r2SCAN meta-GGA gives enargite-type copper thiophosphate a D_calc of 4.24 g/cm^3, a signed distance to the hull of all other phases (positive above) of -64 meV/atom and an atomisation energy per atom of 3.73 eV atom⁻¹.
r2SCAN meta-GGA gives ZnBaS2 (C2/c) a theoretical min. direct gap of 3.01 eV.
r²SCAN+U gives calcium titanium oxide (CaTiO3) (R-3) a net magnetization of 0.00 Bohr magnetons per atom.
DFT (PBEsol) predicts that Mn5Cs2O9 (P-3m1) has a D_calc of 5.42 g/cm^3.
r2SCAN meta-GGA predicts that CuLu2PS2 (C2) has a compression modulus of 76 GPa.
r²SCAN+U predicts that chromium trifluoride (CrF3) (P42/mnm) has a largest local moment of 2.40 μB, a saturation magnetization of 0.00 T and a FM stabilisation energy against the most favourable competing order of -12.7 meV per magnetic atom. Experimentally, CrF3 (R-3c) has an ordered moment of 3 μB (for Cr, 4.2 K).
r2SCAN meta-GGA predicts that Ru7Sc4SiAs5 (Amm2) has a compression modulus of 184 GPa.
r2SCAN meta-GGA predicts that CrVO2(CO3) (P-1) has a largest local moment of 2.40 μB, a saturation magnetization of 0.76 T and a FM stabilisation energy against the most favourable competing order of 0.2 meV per magnetic atom.
r²SCAN+rVV10 predicts that ordered LiSn0.5Si0.5Se2 (I-42m) has a D_calc of 4.38 g/cm^3, a signed distance to the hull of all other phases (positive above) of 27 meV/atom and an atomisation energy per atom of 3.63 eV atom⁻¹.
HSE06 hybrid DFT predicts that Mg2SeI2 (Ibam) has a theoretical min. direct gap of 3.07 eV.
r²SCAN+rVV10 gives BiCe4O4I (P4/mmm) an average volume per atom of 21.6 Å³ per atom.
r²SCAN+D4 predicts that NHCl4 (P21/m) has an average volume per atom of 22.2 Å³ per atom.
r2SCAN meta-GGA gives Pd2RbSb2 (I4/mmm) an average volume per atom of 28.0 Å³ per atom.
DFT (PBEsol) predicts that TiOsP (P-62m) has a theoretical E_gap of 0.00 eV. When TiOsP (P-62m) is measured, the band gap is 0 eV (C22 (Fe2P type), a metal, no gap).
r2SCAN meta-GGA predicts that GaMnY (Amm2) has a D_calc of 5.72 g/cm^3, a signed distance to the hull of all other phases (positive above) of -7 meV/atom, an atomisation energy per atom of 3.91 eV atom⁻¹ and a total density of states (TDOS) at EF of 0.38 per eV per atom.
HSE06 hybrid DFT predicts that VCu2TlS4 (I-4) has a theoretical min. direct gap of 1.95 eV.
r²SCAN+rVV10 gives CuKSe (R-3c) a ΔHf of -0.69 eV atom⁻¹.
r²SCAN+rVV10 gives In3RbS5 (P2/m) a theoretical E_gap of 1.59 eV.
r²SCAN+rVV10 gives Rb3GdCl6 (P21/c) an average volume per atom of 33.4 Å³ per atom.
r²SCAN+rVV10 gives ThRb2Cl6 (Fm-3m) a net magnetization of 0.00 Bohr magnetons per atom.
r2SCAN meta-GGA gives InAuPdGd (F-43m) a shear elastic modulus of 13 GPa and an E of 38 GPa.
r2SCAN meta-GGA gives CuLuGe (P63/mmc) (spin polarization neglected) an average volume per atom of 17.9 Å³ per atom.
r²SCAN+rVV10 predicts that AlTlSBr2 (Immm) has a D_calc of 4.73 g/cm^3, a signed distance to the hull of all other phases (positive above) of 55 meV/atom and an atomisation energy per atom of 3.53 eV atom⁻¹.
r²SCAN+U predicts that FeMgF6 (P42nm) has a theoretical min. direct gap of 0.76 eV.
r²SCAN+rVV10 predicts that 3R-ZrCl2 (R3m) has a D_calc of 4.19 g/cm^3, a signed distance to the hull of all other phases (positive above) of -108 meV/atom and an atomisation energy per atom of 4.91 eV atom⁻¹.
r²SCAN+rVV10 gives AuRbBr3 (I4/mmm) a net magnetization of 0.00 Bohr magnetons per atom.
an optimally tuned hybrid (PBE-based, with a spin-orbit correction) gives AgRbSe (P4/nmm) a theoretical Eg^dir − Eg (optimally tuned hybrid) of 0.04 eV.
r2SCAN meta-GGA gives IrCl2F4 (P-1) a ΔHf of -1.23 eV atom⁻¹.
r2SCAN meta-GGA gives Si (Ia-3) an average volume per atom of 18.4 Å³ per atom. Measurements on it find a volume of 18.26 Å³/atom (diffraction).
r²SCAN+rVV10 predicts that copper nitrate (Cu(NO3)2) (P21/c) has an average volume per atom of 11.6 Å³ per atom. When Cu(NO3)2 (Pmn21) is measured, the volume is 12.92 Å³/atom (diffraction).
HSE06 hybrid DFT gives CrNaTe2 (P-3m1) a theoretical min. direct gap of 1.54 eV.
G0W0 from r²SCAN, before the exciton gives double perovskite YBa2SbO6 a theoretical G0W0 band gap without excitonic effects of 6.33 eV.